G₀W₀@r2SCAN gives Ag2CdSiS4 in Pc a smallest vertical quasi-particle gap at the G₀W₀ level with an r²SCAN reference of 2.78 eV and an energy difference between the lowest direct and fundamental quasiparticle gaps (G₀W₀, r²SCAN starting point) of 0.09 eV. As measured, Ag2CdSiS4 (Pmn21) has a band gap of 2.56 eV (powder, diffuse reflectance).

G₀W₀@r2SCAN predicts that ordered CdSnAs1.5P0.5 in C2 (start: r²SCAN) has a smallest vertical quasi-particle gap at the G₀W₀ level with an r²SCAN reference of 0.39 eV and an energy difference between the lowest direct and fundamental quasiparticle gaps (G₀W₀, r²SCAN starting point) of 0.00 eV.

G₀W₀@r2SCAN gives Tl3S2 in Pm a smallest vertical quasi-particle gap at the G₀W₀ level with an r²SCAN reference of 1.05 eV and an energy difference between the lowest direct and fundamental quasiparticle gaps (G₀W₀, r²SCAN starting point) of 0.40 eV.

G₀W₀@r2SCAN predicts that HgCd2Te3 in Cc has a smallest vertical quasi-particle gap at the G₀W₀ level with an r²SCAN reference of 1.01 eV and an energy difference between the lowest direct and fundamental quasiparticle gaps (G₀W₀, r²SCAN starting point) of 0.00 eV.

G₀W₀@r2SCAN predicts that InGeSe in R-3m (start: r²SCAN) has a smallest vertical quasi-particle gap at the G₀W₀ level with an r²SCAN reference of 0.88 eV and an energy difference between the lowest direct and fundamental quasiparticle gaps (G₀W₀, r²SCAN starting point) of 0.00 eV.

G₀W₀@r2SCAN gives AgMg2AlTe4 in I-42m a smallest vertical quasi-particle gap at the G₀W₀ level with an r²SCAN reference of 3.18 eV and an energy difference between the lowest direct and fundamental quasiparticle gaps (G₀W₀, r²SCAN starting point) of 0.00 eV.

G₀W₀@r2SCAN gives Ba3ZrNb2O9 in P63/mmc (start: r²SCAN) a smallest vertical quasi-particle gap at the G₀W₀ level with an r²SCAN reference of 1.61 eV and an energy difference between the lowest direct and fundamental quasiparticle gaps (G₀W₀, r²SCAN starting point) of 0.26 eV.

G₀W₀@r2SCAN gives Sr3MoN4 in Pbca a smallest vertical quasi-particle gap at the G₀W₀ level with an r²SCAN reference of 3.61 eV and an energy difference between the lowest direct and fundamental quasiparticle gaps (G₀W₀, r²SCAN starting point) of 0.00 eV.

G₀W₀@r2SCAN predicts that ZrOS in P213 has a smallest vertical quasi-particle gap at the G₀W₀ level with an r²SCAN reference of 4.49 eV and an energy difference between the lowest direct and fundamental quasiparticle gaps (G₀W₀, r²SCAN starting point) of 0.68 eV.

G₀W₀@r2SCAN gives corundum-type In2O3 in R-3c a smallest vertical quasi-particle gap at the G₀W₀ level with an r²SCAN reference of 3.09 eV and an energy difference between the lowest direct and fundamental quasiparticle gaps (G₀W₀, r²SCAN starting point) of 0.04 eV. Experiment gives In2O3 (Ia-3) an optical gap of 3.7 eV (roughly, the onset of strong absorption, above a weak onset, at an unstated temperature).

G₀W₀@r2SCAN gives AgInSiS4 in I-4 a smallest vertical quasi-particle gap at the G₀W₀ level with an r²SCAN reference of 3.57 eV and an energy difference between the lowest direct and fundamental quasiparticle gaps (G₀W₀, r²SCAN starting point) of 0.34 eV.

G₀W₀@r2SCAN predicts that tetragonal Ru2Si3 in P-4c2 has a smallest vertical quasi-particle gap at the G₀W₀ level with an r²SCAN reference of 0.78 eV and an energy difference between the lowest direct and fundamental quasiparticle gaps (G₀W₀, r²SCAN starting point) of 0.00 eV. As measured, it has a band gap of 0.44 eV (high-temperature, thermal gap).

G₀W₀@r2SCAN gives marcasite-type RuP2 a smallest vertical quasi-particle gap at the G₀W₀ level with an r²SCAN reference of 1.42 eV and an energy difference between the lowest direct and fundamental quasiparticle gaps (G₀W₀, r²SCAN starting point) of 0.44 eV.

G₀W₀@r2SCAN predicts that ordered CdTe0.5Se0.25S0.25 in I-42m has a smallest vertical quasi-particle gap at the G₀W₀ level with an r²SCAN reference of 1.55 eV and an energy difference between the lowest direct and fundamental quasiparticle gaps (G₀W₀, r²SCAN starting point) of 0.00 eV.

G₀W₀@r2SCAN gives bridgmanite (MgSiO3) in Pnma a smallest vertical quasi-particle gap at the G₀W₀ level with an r²SCAN reference of 9.62 eV and an energy difference between the lowest direct and fundamental quasiparticle gaps (G₀W₀, r²SCAN starting point) of 0.09 eV. In experiments on MgSiO3 (enstatite, Pbca), the band gap is 8.8 eV (300 K, normal-incidence specular reflectance).

G₀W₀@r2SCAN predicts that Tl2HgSnTe4 in I-42m has a smallest vertical quasi-particle gap at the G₀W₀ level with an r²SCAN reference of 1.02 eV and an energy difference between the lowest direct and fundamental quasiparticle gaps (G₀W₀, r²SCAN starting point) of 0.40 eV.